InAl5As2Sb4 (P3m1) was studied in PET-MAD-S 1.6 (machine-learned potential), where its elastic constant C44 equals 25.58 GPa, its ν_VRH equals 0.277, its HV (empirical estimate) equals 4.256 GPa, its speed of sound (longitudinal, polycrystalline) equals 4.580 km/s, its S-wave velocity of the polycrystalline material equals 2.545 km/s and its elastic Debye temperature θD equals 277.3 K.

B6P5As (Cm) was studied in HSEsol, where its calculated direct gap Eg,dir equals 1.916 eV.

SbTiO3 (R3m) was studied in r²SCAN, where its average volume per atom equals 13.7 Å³ per atom.

Within SCAN, MgSiN2 (R-3m) is found to have a calculated energy gap of 5.02 eV. Experimentally, MgSiN2 (wurtzite-type superstructure, orthorhombic, Pna21) has a band gap of 5.6 eV (powder, X-ray absorption and emission spectroscopy).

Within HSE, a two-dimensional structure of Sb (remark: doubtful: the k-points may have missed a band edge, or a crossing of bands) is found to have an ionisation energy of 4.09 eV.

Within GGA-PBE, cubic Cs₂TlBiBr₆ (Fm3̄m) is found to have a formation energy of -1.32 eV/atom.

As2SeTe2 (C2/m) (on the lattice of Sb2SeTe2) was studied in PBE+D3(BJ), where its avg. NN distance rNN equals 2.640 angstrom and its mean first-shell distance at the As site equals 2.789 angstrom.

Within PET-OMat-S+D3(BJ) (machine-learned potential), monoclinic In₂GaAlN₄ (Cm) is found to have an average volume per atom of 13.3 Å³ per atom.

Ti₃AlC₂ MAX phase was studied in WC, where its N(E) within ~0.4 eV of EF equals 0.319 states/eV per atom.

Within Stillinger-Weber (force field), orthorhombic CdHg₂ZnTe₄ (Pmm2) (uniaxial [001] strain of +2.4%, laterally clamped) is found to have an elastic strain energy of 3.586 meV atom⁻¹ and a σ (uniaxial, tension positive) of 1.463 GPa.

monoclinic H₂PbRu₂As₂O₁₀ (C2/m) was studied in GGA-PBE (remark: not the ground state), where its formation energy equals -1.04 eV/atom.

Within r²SCAN, monoclinic Ge₃Sb₂S₃Te₃ (Cm) (biaxially strained by +1.5% in the (100) plane, cell otherwise fixed) is found to have a calculated direct gap Eg,dir of 0.678 eV.

Within PET-OMat-S (machine-learned potential), hcp Ag (P6₃/mmc) (biaxially strained by -3% in the (0001) plane, cell otherwise fixed) is found to have an elastic strain energy of 21.80 meV atom⁻¹ and an average in-plane stress (tensile positive) of -7.402 GPa.

Within DFT-LDA, tetragonal MnCl₂ (P4₂/nmc) (using the ZnCl₂ cell parameters) is found to have a highest spin magnetic moment among all atomic sites of 4.346 μB.

orthorhombic YRe₂SiC (Cmcm) (uniaxial [100] strain of +1.5%, laterally clamped) was studied in GGA-PBE, where its N(E) within ~0.2 eV of EF equals 0.430 states/eV per atom.

cubic RbKCa₂F₆ (Fm3̄m) (+1% strain applied along the [001] axis) was studied in PET-OMat-S (machine-learned potential), where its elastic strain energy equals 0.518 meV atom⁻¹ and its σ (uniaxial, tension positive) equals 0.896 GPa.

Within GW (G0W0@PBE), tetragonal MgZnSe₂ (P4̄m2) is found to have a calculated direct gap Eg,dir of 2.728 eV.

Within MEAM (force field), alpha-Ti (P6₃/mmc) (+1.5% strain applied along the [11̄00] axis) (remark: without LO-TO splitting) is found to have a top zone-centre optical mode of 256 cm⁻¹.

Within PET-OMat-S (machine-learned potential), monoclinic SnSiGe₂ (Cm) is found to have a formation energy of 0.06 eV/atom.

Within DFT-LDA, trigonal Pb₂ZnI₆ (P3m1) is found to have an effective mass of electrons of 0.55 m0.

Within GGA-PBEsol, monoclinic GaAlN₂ (Cm) is found to have an effective mass of electrons of 0.24 m0.

orthorhombic FeNi₃B₂ (Fmm2) (-0.75% equibiaxial strain in (100)) was studied in GGA-PBE, where its lattice constant a equals 4.254 angstrom, its unit-cell edge length b equals 7.072 angstrom, its unit-cell parameter c equals 7.017 angstrom, its density ρ equals 7.977 g/cc, its avg. NN distance rNN equals 2.131 angstrom and its minimum distance from B to its nearest neighbors equals 2.125 angstrom.

TaNbV2O10 (Pm) (+2% uniaxial strain along [010]) was studied in MACE-MPA-0 (machine-learned potential), where its average volume per atom equals 13.7 Å³ per atom.

Within PBE+D3(BJ), trigonal HfVS₄ (P3̄m1) is found to have a lattice constant a of 3.433 angstrom, a unit-cell parameter c of 22.26 angstrom, a density ρ of 5.228 g/cc, an avg. NN distance rNN of 2.449 angstrom, a minimum distance from S to its nearest neighbors of 2.395 angstrom and a distance from sulfur to the furthest atom in its first coordination sphere of 2.503 angstrom.

Within HSE06@PBE, MgCdSiGeO6 (R3) is found to have a calculated direct gap Eg,dir of 4.522 eV.

Within PET-MAD-S 1.6+D3(BJ) (machine-learned potential), rhombohedral Al₃V₃N₈ (R3̄m) (-4.5% equibiaxial strain in (0001)) is found to have an average volume per atom of 9.0 Å³ per atom.

trigonal Cu₂CdSnO₄ (P3̄m1) (-2% strain applied along the [11̄00] axis) was studied in GGA-PBEsol (remark: doubtful), where its magnetic moment equals 0.07 μB per atom.

Within PBE+U, triclinic YCoFeO₄ (P1̄) is found to have a lattice constant a of 3.510 angstrom, a unit-cell edge length b of 6.062 angstrom and a unit-cell parameter c of 8.654 angstrom.

Within GGA-PBE, orthorhombic CdZnO₂ (Pmc2₁) (+3% strain applied along the [001] axis) is found to have a lattice constant a of 3.400 angstrom, a unit-cell edge length b of 5.977 angstrom, a unit-cell parameter c of 5.727 angstrom, a density ρ of 5.986 g/cc, an avg. NN distance rNN of 2.059 angstrom and a minimum distance from O to its nearest neighbors of 1.999 angstrom.

tetragonal WTeMo₂O₁₂ (P4) was studied in GGA-PBEsol (remark: doubtful), where its effective mass of electrons equals 0.22 m0.

Within PBE0, trigonal ZrSnSe₄ (P3̄m1) (+2% equibiaxial strain in (0001)) is found to have a calculated direct gap Eg,dir of 2.436 eV.

Within GGA-PBEsol, LaIn6 (P4/nbm) is found to have an average volume per atom of 26.4 Å³ per atom.